| Compound | Symmetry | Case | Theory | Average volume per atom [A^3/atom] | experiment |
|---|---|---|---|---|---|
| CuScOS | R3m | - | DFT (PBEsol) | 14.4 | - |
| Ga2AlSb3 | Cm | Cm order | DFT (PBEsol) | 28.7 | - |
| gold sodium telluride (AuNaTe4) | P2/c, #13 | - | r2SCAN meta-GGA | 33.5 | - |
| Co3 Ge1 Ni1 Si3 | R3, #146 | - | DFT (PBEsol) | 11.0 | - |
| C54 TiSi2 | Fddd | - | DFT (PBE) | 14.2 | volume = 14.14 Å³/atom (diffraction) |
| Sn | Pm-3m, #221 | - | DFT-LDA | 27.5 | Sn (I41/amd): volume = 27.05 Å³/atom (diffraction) |
| theta-CuGa2 | P4/mmm, #123 | biaxial ε_∥ = -2.25%, (001) plane | r2SCAN meta-GGA | 14.8 | unstrained CuGa2 (P4/mmm): volume = 15.59 Å³/atom (diffraction) |
| lithium chromium manganese oxide (Li2CrMnO4) | C2/c, #15 | - | PBE+U | 9.3 | - |
| Mo1 S1 Se1 | P63mc, #186 | - | PBE+D3(BJ) | 18.4 | - |
| wurtzite AlN | P63mc | -2% uniaxial strain along [0001] | MEAM (force field) | 10.4 | unstrained AlN (P63mc): volume = 10.43 Å³/atom (diffraction) |
| Mo3Al8 intermetallic | C2/m, #12 | - | r2SCAN meta-GGA | 14.9 | - |
| B3 Ga3 In2 N8 | Pm, #6 | - | r2SCAN meta-GGA | 10.1 | - |
| lithium niobium osmium sulfide (Li2NbOsS6) | R-3, #148 | at 2 gigapascals | DFT (PBEsol) | 16.6 | - |
| B2 TiPt | Pm-3m | at 9 GPa | MEAM (force field) | 15.4 | TiPt (Pm-3m) at ambient pressure: volume = 16.26 Å³/atom (diffraction) |
| ordered Ge0.4Si0.6 | Imm2, #44 | - | DFT (PBEsol) | 21.0 | - |
| palladium niobium selenide (Pd3Nb2Se8) | Pbam, #55 | biaxial ε_∥ = +1%, (001) plane | PET-MAD-S 1.6 (machine-learned potential) | 24.1 | - |
| ZrHfN2 | P4/mmm | - | DFT (PBEsol) | 11.6 | - |
| GaAl2P2As | Cm | +3% biaxial strain in the (001) plane | SevenNet-0 (machine-learned potential) | 22.5 | - |
| ordered Cs0.5Rb0.5Au | Fm-3m, #225 | - | DFT (PBEsol) | 31.9 | - |
| ordered Ga0.75Al0.25N | P-43m, #215 | -1% [111] uniaxial strain | DFT (PBEsol) | 11.1 | - |
| Ti | P6/mmm, #191 | - | PET-OMat-S (machine-learned potential) | 17.1 | Ti (P63/mmc): volume = 17.64 Å³/atom (diffraction) |
| Cd2SSe | P3m1 | +0.75% biaxial strain in the (0001) plane | Stillinger-Weber (force field) | 26.5 | - |
| Cd2 Ge1 O6 Ti1 | R3, #146 | biaxial ε_∥ = -1%, (0001) plane | DFT (PBE) | 11.9 | - |
| nickel tungsten oxide (Ni3WO6) | R3, #146 | - | PBE+U | 10.7 | - |
| LiLa2ZnIn2 intermetallic | P-6m2, #187 | - | DFT (PBE) | 26.4 | - |
| N2 O3 Zr3 | Cmc21, #36 | biaxial ε_∥ = +1.5%, (001) plane | DFT (PBEsol) | 14.4 | - |
| rhodium iridium oxide (RhIrO4) | Cmmm, #65 | at 8 gigapascals | r2SCAN meta-GGA | 10.2 | - |
| Co2Pd intermetallic | P-3m1, #164 | biaxial ε_∥ = +1.5%, (0001) plane | MACE-MPA-0 (machine-learned potential) | 12.9 | - |
| I1 N2 Sc1 V2 | P-6m2, #187 | - | SCAN | 13.9 | - |
| manganese telluride (MnTe) | P63/mmc, #194 | - | DFT (PBEsol) | 21.1 | MnTe (Fm-3m): volume = 26.73 Å³/atom (diffraction) |
| Sc2Ga intermetallic | P63/mmc, #194 | - | PET-MAD-S 1.6 (machine-learned potential) | 20.3 | - |
| ordered W0.5Mo0.5S2 | P-6m2, #187 | +1.2% [11-20] uniaxial strain | PET-OMAD-S+D3(BJ) (machine-learned potential) | 16.5 | - |